CoIrRuNb [Pmmm] (under biaxial strain of -1.6% in the (001) plane) was studied in WC, where its density of states within about 0.2 eV of the Fermi level equals 0.867 states/eV per atom and its mean Fermi velocity equals 4.001 10⁵ m/s.
Pt<sub>2</sub>TiMg [P4/mmm] was studied in DFT (LDA), where its volume equals 14.9 Å³ per atom.
Within evGW@r²SCAN, Cs2Cd2SSe2 [C2/m] (+2% biaxial strain in the (100) plane) is found to have a computed smallest direct gap of 2.976 eV.
Within r²SCAN+rVV10, Cr<sub>3</sub>V [Fm-3m] is found to have a volume of 11.6 Å³ per atom.
Within BLYP, wurtzite BeO [P6<sub>3</sub>mc] is found to have a computed band gap of 8.05 eV. Experimentally, it has a band gap of 10.6 eV (wurtzite).
FrCsPb2F6 [No. 225] was studied in PBEsol+SOC, where its hole mass (harmonic mean over directions) equals 0.314 m_e.
Within DFT-r2SCAN, IrCo<sub>2</sub>Si<sub>3</sub> [P4/mmm] (at the lattice parameters of Ru<sub>2</sub>IrSi<sub>3</sub>) (remark: without LO-TO splitting) is found to have a highest zone-center phonon frequency of 359 cm⁻¹.
Sc<sub>8</sub>S<sub>5</sub>O<sub>7</sub> [C2] was studied in BLYP (remark: doubtful), where its hole mass (harmonic mean over directions) equals 0.794 m_e.
Within HISS, Al<sub>3</sub>GaAsP<sub>2</sub>Sb [Amm2] is found to have a volume of 22.8 Å³ per atom.
Within PET-OMAD-S (machine-learned potential), CdPbSe<sub>2</sub> [Pmc2<sub>1</sub>] (remark: without LO-TO splitting) is found to have a highest zone-center phonon frequency of 191 cm⁻¹.
Within WC, Al<sub>3</sub>AgAs<sub>2</sub>Se<sub>2</sub> [P-4m2] is found to have a formation energy of -0.50 eV per atom.
Within HISS, ScZrN2 [P4/mmm] (-1.5% uniaxial strain along [110], other dimensions held) is found to have a lowest optical phonon at the zone centre (negative if imaginary) of 256.2 cm⁻¹.
AuTa [P4/nmm] ((2+2) SL) was studied in DFT-r2SCAN, where its formation energy equals -0.08 eV per atom.
Within PET-OMAD-S (machine-learned potential), Zn<sub>5</sub>Se<sub>4</sub>Te [R3m] is found to have a volume of 23.5 Å³ per atom.
NaCaSCl [R3m] was studied in r²SCAN+rVV10, where its lowest optical phonon at the zone centre (negative if imaginary) equals 104.7 cm⁻¹.
MgCN<sub>2</sub> [R-3m] (under biaxial strain of +0.5% in the (11-20) plane) was studied in DFT-PBEsol, where its energy relative to the unstrained cell equals 0.394 meV/atom and its mean in-plane stress, positive in tension equals 1.415 GPa.
Within vdW-DF-cx, GaPd<sub>2</sub>La<sub>2</sub>As [P-6m2] is found to have a computed band gap of 0.00 eV.
Within LDA (VWN), Pt (under biaxial strain of +1.5% in the (111) plane) is found to have a computed band gap of 0.00 eV. When unstrained Pt (Fm-3m) is measured, the band gap is 0 eV (a metal, no gap).
RuSrO<sub>3</sub> [I4/mcm] (-2% [001] uniaxial strain) was studied in DFT-r2SCAN, where its volume equals 12.0 Å³ per atom. Experiment gives unstrained RuSrO3 (Pnma) a volume of 12.08 Å³/atom (diffraction).
Sn<sub>2</sub>Pb<sub>3</sub>S<sub>4</sub>Se [R3m] (under biaxial strain of +0.8% in the (0001) plane) was studied in DFT-PBEsol, where its volume equals 25.5 Å³ per atom.
CuTiB [P-3m1] was studied in MACE-MPA-0 (machine-learned potential) (remark: without LO-TO splitting), where its highest zone-center phonon frequency equals 771 cm⁻¹.
β-Ga2O3 [C2/m] (-1.5% biaxial strain in the (010) plane) was studied in GFN1-xTB (tight binding), where its energy relative to the unstrained cell equals 3.929 meV/atom and its mean in-plane stress, positive in tension equals -3.830 GPa.
Within DFT-HSE06, AlSc<sub>2</sub>YN<sub>4</sub> [R3m] is found to have a computed band gap of 1.17 eV.
Within HISS, GeS<sub>2</sub> [P3<sub>1</sub>21] (under biaxial strain of -0.75% in the (0001) plane) is found to have a computed smallest direct gap of 3.611 eV, an energy relative to the unstrained cell of 0.574 meV/atom and a mean in-plane stress, positive in tension of -0.538 GPa.